Simulation summary

DFT (PBE) run on BaSrHf2O6 (P4/mmm) finished: lattice parameter a = 5.912 angstrom, cell length c = 4.178 angstrom, mass per unit volume = 7.709 g/cm³, nearest-neighbor distance averaged over all atoms = 2.261 angstrom, smallest first-neighbour distance of strontium = 2.938 angstrom, longest Sr–X distance (X = first-shell neighbor) = 2.956 angstrom
DFT-LDA run on SnHfSi₂O₈ (No. 44) finished: theoretical direct band gap = 2.920 eV
DFT-LDA run on Ga₂Se₂Te (No. 166) finished: mean atomic volume = 22.4 Å³ per atom; vs observed: Ga2Se2Te (I41md): volume = 28.26 Å³/atom (diffraction)
DFT (PBEsol) run on MgZnSSe (P3m1) finished: electron effective mass m* = 0.17 m_e
EAM (force field) run on TiNiCuAl (P4mm), -1.2% biaxial strain in the (001) plane (remark: doubtful: it relaxed to a cell whose proportions differ from the given one's by over 8%) finished: strain energy per atom = 0.644 meV atom⁻¹, average of the two in-plane principal stresses (tension taken as positive) = -0.580 GPa
GFN1-xTB (tight binding) run on Al₄PAs₂Sb (No. 6), -2.25% biaxial strain in the (010) plane finished: lowest ω_opt(Γ) (< 0 if imaginary) = -35.14 cm⁻¹
PET-OMat-S (machine-learned potential) run on Fe₅Mn₄Pt (No. 123) finished: elastic stiffness constant C44 = 114.2 GPa, Hill-averaged Poisson ratio = 0.344, longitudinal wave speed cL in a polycrystal = 5.051 km/s, polycrystalline transverse sound velocity = 2.460 km/s, elastic Debye temperature θD = 362.0 K
PBE+D3 run on PbGeC₂ (No. 115), +2% uniaxial strain along [110] (remark: without LO-TO splitting) finished: top zone-centre optical mode = 609 cm⁻¹